DFT results

orthorhombic PdKRbS₂ [Imm2]
functional: r²SCAN+rVV10
electron effective mass m*: 0.86 m₀

monoclinic Y₂NBrCl₂ [C2/m]
functional: r²SCAN+rVV10
electron effective mass m*: 2.00 m₀

monoclinic C₄H₁₆B₁₀ [C2/c]
functional: r²SCAN+rVV10
electron effective mass m*: 1.40 m₀

RbZnBrCl2 [P21/m]
functional: r²SCAN+rVV10
electron effective mass m*: 0.44 m₀

monoclinic SnCrCsSe₄ [Pm]
functional: r²SCAN+rVV10
electron effective mass m*: 0.59 m₀

triclinic MnV₃P₆O₂₄ [P1]
functional: r²SCAN+U
electron effective mass m*: 3.50 m₀

monoclinic USrRb₂Se₄ [P2/m]
functional: r²SCAN+rVV10
electron effective mass m*: 3.00 m₀

tetragonal PdCdCs₂Cl₆ [I4/mmm]
functional: r²SCAN+rVV10
electron effective mass m*: 0.96 m₀

trigonal silver fulminate (AgCNO) [R-3]
functional: DFT (r2SCAN)
electron effective mass m*: 1.90 m₀

monoclinic V₂TlRb₃Cl₉ [C2/m]
functional: r²SCAN+U+rVV10
electron effective mass m*: 42.00 m₀

cubic In₈As₇P [F4̄3m]
functional: r²SCAN+rVV10
electron effective mass m*: 0.03 m₀

monoclinic LuIO₃F₂ [C2]
functional: DFT (r2SCAN)
electron effective mass m*: 2.20 m₀

tetragonal SbBO₄ [I4₁/amd]
functional: DFT (r2SCAN)
electron effective mass m*: 0.31 m₀

rhombohedral RuIn₃Rb₃O₈ [R3̄m]
functional: DFT (r2SCAN)
electron effective mass m*: 7.40 m₀

triclinic AlHI [P1̄]
functional: r²SCAN+rVV10
electron effective mass m*: 0.59 m₀

triclinic C₁₂H₁₆O₃ [P1̄]
functional: r²SCAN+rVV10
electron effective mass m*: 13.00 m₀

Cs2Pd(CO3)2 [C2/m]
functional: DFT (r2SCAN)
electron effective mass m*: 1.00 m₀

monoclinic PuRbGeTe₃ [P2₁/m]
functional: r²SCAN+rVV10
electron effective mass m*: 1.60 m₀

hexagonal InSc₂KS₄ [P6̄m2]
functional: DFT (r2SCAN)
electron effective mass m*: 0.98 m₀

KICl2 [P21/c]
functional: r²SCAN+rVV10
electron effective mass m*: 3.70 m₀

rhombohedral TiHfBa₂S₆ [R3̄m]
functional: DFT (r2SCAN)
electron effective mass m*: 0.31 m₀

monoclinic SrBaSiS₄ [P2₁/m]
functional: r²SCAN+rVV10
electron effective mass m*: 1.10 m₀

chalcopyrite InGaP2 [I-42d]
functional: DFT (r2SCAN)
electron effective mass m*: 0.11 m₀
lab value: InGaP2 (alloy, F-43m): electron mass 0.092 m_e (film, optically detected cyclotron resonance)

monoclinic Be₂ZnBaF₈ [C2/m]
functional: DFT (r2SCAN)
electron effective mass m*: 0.61 m₀

rhombohedral SrBaTeS [R3m]
functional: r²SCAN+rVV10
electron effective mass m*: 0.41 m₀

tetragonal Au₂CdBr₄ [I4̄2m]
functional: r²SCAN+rVV10
electron effective mass m*: 0.22 m₀

rhombohedral TiLa₂CaO₆ [R3̄]
functional: DFT (r2SCAN)
electron effective mass m*: 2.60 m₀

orthorhombic Y₃NS₃ [Pnma]
functional: DFT (r2SCAN)
electron effective mass m*: 0.56 m₀

triclinic Cd₂P₂O₇ [P1̄]
functional: DFT (r2SCAN)
electron effective mass m*: 0.44 m₀

KCuCoBr5 [C2/c]
functional: r²SCAN+U+rVV10
electron effective mass m*: 7.50 m₀

C6H8GdNO9S [P-1]
functional: r²SCAN+rVV10
electron effective mass m*: 25.00 m₀

monoclinic NpNaKSe₃ [P2₁/m]
functional: r²SCAN+rVV10
electron effective mass m*: 30.00 m₀